Computed values

DFT-PBEsol predicts that Ti2Au2AlIn (P-4m2, #115) has a formation energy per atom of -0.39 eV atom⁻¹. SevenNet-l3i5 (machine-learned potential) gives NbSn2Te6 (C2/m, #12) (remark: doubtful: it includes the strain energy of another functional's geometry) a formation energy per atom of -0.19 eV atom⁻¹. DFT-r2SCAN predicts that LaRu2In2B (P4/mmm) has a formation energy per atom of -0.45 eV atom⁻¹. MACE-MPA-0 (machine-learned potential) gives Ti2Co3Al (Cmmm) a formation energy per atom of -0.50 eV atom⁻¹. RPA@r2SCAN predicts that NiPdSi (P4/nmm) has a formation energy per atom of -0.59 eV atom⁻¹. When Zr5Al3 (I4/mcm) is measured, the formation enthalpy is -384 kJ/mol (Knudsen effusion). SCAN gives Zr5Al3 (I4/mcm) (remark: doubtful: it includes the strain energy of another functional's geometry) a formation energy per atom of -0.41 eV atom⁻¹. SevenNet-l3i5 (machine-learned potential) predicts that CeSeF (P63/mmc) has a formation energy per atom of -2.82 eV atom⁻¹. DFT-PBEsol gives a free-standing 2D crystal of NpSeO5 a formation energy per atom of -1.85 eV atom⁻¹.